Computed values

trigonal GST-147, Sc at the Sb position (site 1 of 2), 1 out of 12; HSE06 (remark: doubtful: it includes the strain energy of another functional's geometry); substitutional energy -3.35 eV
ordered In0.25Al0.75P0.5As0.5 [Cm]; r²SCAN; bulk modulus 78 GPa
monoclinic Ba2BiSbO6, Hf at the Bi position, 1 out of 4; HSE06 (remark: doubtful: it includes the strain energy of another functional's geometry); substitutional energy -5.74 eV
Ru3Co7Cu4 [P3m1]; PBEsol; E_f 0.14 eV per atom
InHS [P-1], neutral Li interstitial, 24-atom cell, from the pure elements; rVV10; defect formation enthalpy ΔHf -0.91 eV
La8PtPd5 [I-4], neutral La vacancy defect (next to 3 Pd), 28-atom cell, chemical potentials of the pure elements; PBEsol; defect formation enthalpy ΔHf 1.76 eV
Ba2CaUO6 [P21/c], (010) slab, 9.1 Å thick; HSE06; nearest-neighbor distance averaged over all atoms 2.140 Å; film thickness (nucleus to nucleus) 8.109 Å; minimum nearest-neighbour distance 1.906 Å
Sr3NiPtO6 [R-3c]; PBE0-1/3; calculated largest Eg near the Fermi energy 6.037 eV; calculated energy of the lowest unoccupied state relative to the highest occupied state 6.037 eV; highest spin magnetic moment among all atomic sites 1.785 μB
Co3Ag2Al [C2/m]; WC (remark: doubtful: it includes the strain energy of another functional's geometry); E_f 0.16 eV per atom
ordered Mg0.2Cd0.8Se0.4Te0.6 [R3m]; optB86b-vdW; calculated minimum direct band gap 0.308 eV
NaInSi2O6 [C2/c]; HSE06; minimum nearest-neighbour distance 1.589 Å
MgHf3Pd4 [P4/mmm], neutral Hf-on-Pd antisite, 32-atom cell; r²SCAN; average outward displacement of the defect's nearest neighbors 0.017 Å; maximum atomic displacement in the host lattice 0.162 Å
PrCoGe [P4/nmm]; PBEsol+DMFT; largest long-lived d-shell local moment in the paramagnetic state 0.347 μB; max. instantaneous d moment 1.450 μB
InGaAl4P6 [P3m1], neutral P vacancy defect (site 4 of 6), supercell of 48 atoms; RS-DDH (remark: doubtful); M_tot per cell 0.500 μB; highest spin magnetic moment among all atomic sites 0.040 μB
Y3Pd2In3 [P31m]; HSE06; N(E) within ~0.4 eV of EF 0.490 states/eV per atom
NiPtAl [Pnma]; r²SCAN; mass per unit volume 11.96 g cm⁻³; nearest-neighbor distance averaged over all atoms 2.496 Å; lattice parameter a 5.161 Å; unit-cell parameter b 3.933 Å; cell parameter along the c axis 7.680 Å; mean separation ⟨d⟩ between nickel and its 12 closest neighbors 2.658 Å
NiWO4 [P21/c], (001) surface, 10.0 Å film; HSEsol; total magnetic moment per atom 0.33 μB per atom
Ir5Ge7 [I4mm], Ru at the Ir position (5-fold site), 1 out of 15; LDA; N(E) within ~0.4 eV of EF 0.410 states/eV per atom
TiMnRhCo [F-43m], (110) surface, 4.2 Å film; PBEsol; nearest-neighbor distance averaged over all atoms 2.398 Å; film thickness (nucleus to nucleus) 2.270 Å; minimum nearest-neighbour distance 2.313 Å
BaSrOsRhO6 [R3]; PBEsol; power reflection coefficient at 589 nm 44.56 %; real refractive index (589 nm) 1.136; imaginary refractive index (589 nm) 1.906; real refractive index (193 nm) 1.796; imaginary refractive index (193 nm) 1.068
K3OBr [P4/mbm], (100) slab, 10.9 Å thick; r²SCAN; IP 1.57 eV
Ti3Mo2Ni [P4/mmm], neutral Ni vacancy, 24-atom cell, from the pure elements; r²SCAN+rVV10; defect formation enthalpy ΔHf 2.36 eV
Fe3Co2Pd4Ni3 [Pmm2], neutral Pd vacancy (site 2 of 4), 48-atom cell; PBEsol; N(E) within ~0.4 eV of EF 0.826 states/eV per atom; spin polarization near the Fermi level -54.94 %; M_tot per cell 61.65 μB; highest spin magnetic moment among all atomic sites 3.097 μB
Sc2C3N6 [C2/m], neutral N vacancy defect (site 1 of 3), 33-atom cell, chemical potentials of the pure elements; WC (remark: doubtful: it includes the strain energy of another functional's geometry); defect formation enthalpy ΔHf 2.72 eV
TlCoCl3 [P63/mmc]; PET-OMat-S (machine-learned potential); volume 25.1 Å^3/atom
chalcopyrite CuBS2, As at the Cu position, doped with 6.25% arsenic; r²SCAN; calculated largest Eg near the Fermi energy 1.067 eV; calculated energy of the lowest unoccupied state relative to the highest occupied state 1.067 eV [experimental value: undoped CuBS2 (I-42d): band gap 3.61 eV (powder, UV-Vis diffuse reflectance)]
CuSbSe [P213], As substituting for Sb, 1 in 8; PET-OMat-S (machine-learned potential); substitutional energy 0.19 eV
TiTa2Mo [Immm], (010) slab, 9.2 Å thick; PBEsol; surface energy γ 2.46 J m⁻²
LiAlSe2 (lithium aluminum selenide) [Pna21], neutral Al vacancy defect, supercell of 32 atoms; LDA; M_tot per cell 1 μB; highest spin magnetic moment among all atomic sites 0.370 μB
Ti2Fe2CoIrIn2 [P-4m2]; LDA (remark: doubtful: it includes the strain energy of another functional's geometry); energy relative to the composition-weighted average of TiFeIrIn and TiFeCoIn in their F-43m forms 3.188 meV atom⁻¹
Fe6Mn2Co [R-3]; PBEsol (remark: doubtful); N(E) within ~0.4 eV of EF 1.119 states/eV per atom; spin polarization near the Fermi level 30.11 %
MnGeS4 [C2/m], ultrathin sheet, 1-layer; rVV10; N(E) within ~0.2 eV of EF 0.218 states/eV per atom; spin polarization near the Fermi level 7.87 %; highest spin magnetic moment among all atomic sites 2.721 μB